Simulation summary

r2SCAN predicts that Ruddlesden-Popper BaLa2Fe2O7 has a volume per atom of 13 Å^3/atom. r²SCAN+rVV10 gives NaAgCd2F6 (Pmc21) a volume per atom of 14 Å^3/atom. HSE06 predicts that CeU3O8 (Cmmm) has a volume per atom of 14 Å^3/atom. r²SCAN+U predicts that Mg4V2O9 (P-3c1) has a volume per atom of 10 Å^3/atom. r2SCAN gives LaMn2Si2 (I4/mmm) a volume per atom of 19 Å^3/atom. As measured, it has a volume of 17.96 Å³/atom (diffraction). r2SCAN gives GdMoO5 (P21/c) a volume per atom of 15 Å^3/atom. HSE06+D3 predicts that BiAs3Te6 (R3m) has a volume per atom of 27 Å^3/atom. r2SCAN predicts that MgGa2N2 (R-3m) has a volume per atom of 12 Å^3/atom. PBEsol gives HfTi4N (C2/c) a volume per atom of 15 Å^3/atom. r2SCAN gives LaPtAl3 (I4mm) a volume per atom of 20 Å^3/atom. r²SCAN+U predicts that La4Cu3MoO12 (P21/m) has a volume per atom of 15 Å^3/atom. Experimentally, La4Cu3MoO12 (Pm) has a volume of 14.90 Å³/atom (153 K, diffraction). r2SCAN gives Cu2CdSiSe3S (Cm) a volume per atom of 22 Å^3/atom. r2SCAN predicts that ordered BeTe0.5Se0.5 (I-42d) has a volume per atom of 20 Å^3/atom. PBEsol gives Ti4V3 (R-3m) a volume per atom of 15 Å^3/atom. optB86b-vdW predicts that 3R-Ta2CS2 (R-3m) has a volume per atom of 16 Å^3/atom. r2SCAN predicts that cobaltite (cobalt arsenide sulfide) has a volume per atom of 14 Å^3/atom. As measured, it has a volume of 14.51 Å³/atom (diffraction).